{"compound": "nickel diselenide (NiSe2)", "space_group": "P-3m1", "system": "biaxially strained by +1.2% in the (0001) plane", "method": "r2SCAN+D3(BJ)", "cell volume per atom [Å³/atom]": 18.1, "measured": "unstrained NiSe2 (Pa-3): volume = 17.65 Å³/atom (diffraction)"}
{"compound": "TiCu2", "space_group": "P6/mmm", "method": "LDA", "cell volume per atom [Å³/atom]": 12.4}
{"compound": "MgPd2In3", "space_group": "P6/mmm", "method": "vdW-DF-C09", "cell volume per atom [Å³/atom]": 21.2}
{"compound": "anti-Ruddlesden-Popper Ca4P2O", "method": "r²SCAN", "cell volume per atom [Å³/atom]": 21.8}
{"compound": "Zr2VAl3", "space_group": "R-3m", "system": "under uniaxial strain of +2.4% in the [0001] direction", "method": "HSE06", "cell volume per atom [Å³/atom]": 18.1}
{"compound": "Al2TeSe4", "space_group": "I4/m", "system": "at 1 GPa", "method": "LDA", "cell volume per atom [Å³/atom]": 23.5}
{"compound": "PdAuAgGa", "space_group": "I-4m2", "method": "r²SCAN", "cell volume per atom [Å³/atom]": 16.0}
{"compound": "ordered In0.5Ga0.5P", "space_group": "Cmmm", "system": "at 6 GPa", "method": "N12", "cell volume per atom [Å³/atom]": 21.9}
{"compound": "Cu3Y3SeS5", "space_group": "P31m", "method": "SOGGA", "cell volume per atom [Å³/atom]": 22.2}
{"compound": "MgPtCuGa", "space_group": "F-43m", "method": "HSE12s", "cell volume per atom [Å³/atom]": 14.7}
{"compound": "InGa6P7", "space_group": "Imm2", "method": "MACE-MPA-0 (machine-learned potential)", "cell volume per atom [Å³/atom]": 21.7}
{"compound": "GaAl2PAs2", "space_group": "I-4m2", "system": "biaxially strained by +3.6% in the (001) plane", "method": "r²SCAN", "cell volume per atom [Å³/atom]": 22.8}
{"compound": "TaNbCu3Al3", "space_group": "P4mm", "system": "biaxially strained by -1.5% in the (001) plane", "method": "PBEsol", "cell volume per atom [Å³/atom]": 14.3}
{"compound": "Ca2MgSnN", "space_group": "P4/mmm", "method": "PBEsol", "cell volume per atom [Å³/atom]": 20.6}
{"compound": "Ba2Ca4P2SbAs", "space_group": "I4mm", "method": "PBEsol", "cell volume per atom [Å³/atom]": 36.1}
{"compound": "AsP", "space_group": "P-3m1", "system": "at 2 GPa", "method": "HSE06+D3(BJ)", "cell volume per atom [Å³/atom]": 18.7}